| formula | space group | case | method | remark | result | measured |
|---|---|---|---|---|---|---|
| Mg5O7Zn2 | #12 | +3% (100) biaxial strain, out-of-plane dimension fixed | PBE | - | CBM effective mass 0.27 mₑ | - |
| B1 lead telluride | - | - | PET-OMAD-S (machine-learned potential) | - | Voigt–Reuss–Hill shear modulus 19.66 GPa; aggregate Young's modulus Y (VRH) 50.58 GPa; elastic tensor component C11 114.5 GPa; elastic tensor component C12 1.84 GPa; elastic tensor component C44 7.91 GPa; Hill-averaged Poisson ratio 0.286 | shear modulus 21.1 GPa (300 K, from measured sound speeds, ultrasonic pulse-echo), Young's modulus 58 GPa, C11 105.3 GPa (altaite, 298 K), C12 7.7 GPa (300 K), C44 13 GPa (altaite, 298 K), Poisson's ratio 0.28 (300 K, ultrasonic pulse-echo) |
| BaCl2 | P-62m | -0.5% uniaxial strain along [11-20] | PBEsol | - | mean ε_trans 0.176 % | - |
| bcc iron | #229 | +1% (001) biaxial strain | PET-OMat-S (machine-learned potential) | - | energy relative to the unstrained structure 1.614 meV/atom; average in-plane normal stress (+ tensile, − compressive) 2.212 GPa | - |
| CdMgTe4Zn2 | #8 | -1.5% (001) biaxial strain | LDA | - | energy relative to the unstrained structure 2.961 meV/atom; average in-plane normal stress (+ tensile, − compressive) -1.044 GPa | - |
| Co2Pd | #164 | - | PET-OMat-S (machine-learned potential) | - | volume 12.6 A^3/atom | - |
| cubic cadmium sulfide | #216 | - | PBEsol | without LO-TO splitting | ω_max(Γ) 235 1/cm | CdS (F-43m): highest zone-centre phonon 246 cm⁻¹ (film, 4.1 nm, 100 K, in situ resonant Raman) |
| Hf2ZrTiO8 | C222 | - | HSE06+D3(BJ)-ATM | - | calculated min. direct gap 4.626 eV | - |
| GeSiO4 | C2 | -1.2% biaxial strain in the (001) plane | PBE | - | longest Ge bond length in the first coordination shell 1.759 Å; out-of-plane strain ε_⊥ for the (001) orientation 0.261 % | - |
| AsIn4P3 | #8 | +1% (010) biaxial strain, out-of-plane dimension fixed | AM05 | - | calculated min. direct gap 0.162 eV | - |
| Ag3Ni3Sn2 | #99 | [110], [001] shear strain component = +4.5% | PBEsol | - | DOS near E_F (about ±0.2 eV) 0.585 states/eV per atom; energy relative to the unstrained structure 4.951 meV/atom; shear component of the stress tensor 2.199 GPa | - |
| Ga3PSb2 | #44 | -1.2% (010) biaxial strain | PBEsol | - | energy relative to the unstrained structure 3.207 meV/atom; average in-plane normal stress (+ tensile, − compressive) -1.599 GPa | - |
| antiperovskite lithium oxychloride | - | +2.25% (111) biaxial strain | GW (G0W0@PBE) | - | calculated E_g 6.99 eV | - |
| ReS2Se2W | #156 | - | PBE+D3(BJ) | - | volume 18.2 A^3/atom | - |
| AlIn2P3 | #119 | - | HSE06@PBE | - | calculated E_g 1.86 eV | - |
| pyrochlore Y2Hf2O7 | Fd-3m | - | PBE | - | calculated min. direct gap 3.324 eV | - |
| lanthanum zirconate pyrochlore | - | uniaxial strain ∥ [111]: +1% | PBEsol | - | lattice parameter a 10.76 Å; ρ_calc 6.111 g/cm3; mean NN distance 2.160 Å; min. La–1NN distance 2.325 Å; longest La bond length in the first coordination shell 2.635 Å; mean ε_trans -0.267 % | unstrained La2Zr2O7 (pyrochlore, Fd-3m): a = 10.786 Å (single crystal, X-ray diffraction), density 6.05 g/cm³ (ceramic, theoretical X-ray density, XRD lattice constant) |
| CuO2SV | #123 | - | PBE | - | volume 13.2 A^3/atom | - |
| NbCu5 | P6322 | - | PBE | - | volume 13.1 A^3/atom | - |
| NaLaTi2O6 | P4/mmm | - | PBEsol | without LO-TO splitting | ω_max(Γ) 774 1/cm | - |
| monoclinic bismuth oxide | - | +1.5% (010) biaxial strain | PBEsol | - | hole conductivity effective mass (directional harmonic mean) 1.227 mₑ; energy relative to the unstrained structure 2.818 meV/atom; average in-plane normal stress (+ tensile, − compressive) 2.006 GPa | - |
| Cu7Mo3Ti3 | #160 | - | PET-OMat-S (machine-learned potential) | - | lowest optical phonon frequency at Γ (imaginary shown as negative) 83.80 1/cm | - |
| AlGaIn2O6 | #146 | - | PBE | - | hole conductivity effective mass (directional harmonic mean) 1.924 mₑ | - |
| PtRhTa6 | #123 | - | PBEsol | - | volume 16.8 A^3/atom | - |
| Mo2Se7TeW2 | #8 | +0.75% (100) biaxial strain | rVV10 | - | energy relative to the unstrained structure 1.394 meV/atom; average in-plane normal stress (+ tensile, − compressive) 1.353 GPa | - |
| CrRh3 | #221 | - | LDA | - | lowest optical phonon frequency at Γ (imaginary shown as negative) 162.5 1/cm | - |
| cubic AgBr6Cs2Ga | - | - | PBE | - | ρ_calc 4.628 g/cm3; mean NN distance 2.894 Å; lattice parameter a 10.98 Å; average distance from the Ga site to its 6 nearest neighbors 2.614 Å | - |
| FeLa2O6Sc | #148 | - | mBJ | - | largest single-site spin moment (m_max) 4.127 μ_B | - |
| Bi3In5 | #140 | uniaxial strain ∥ [110]: +1.5% | SevenNet-0 (machine-learned potential) | - | energy relative to the unstrained structure 0.128 meV/atom; stress along the uniaxial loading direction (positive for tension) 0.113 GPa | - |
| CaCu5-type lanthanum pentanickel | - | under 16 GPa pressure | WC | doubtful: the smearing may have much effect on the result | net magnetic moment μ 0.00 Bohr magnetons per atom | - |
| BaHfLu2 | #187 | - | PET-MAD-S 1.6 (machine-learned potential) | - | formation enthalpy 0.23 eV atom⁻¹ | - |
| NbRu3Ta2 | #123 | -3% (001) biaxial strain, out-of-plane dimension fixed | PBE | - | mean NN distance 2.678 Å; min. Nb–1NN distance 2.783 Å; longest Nb bond length in the first coordination shell 3.413 Å | - |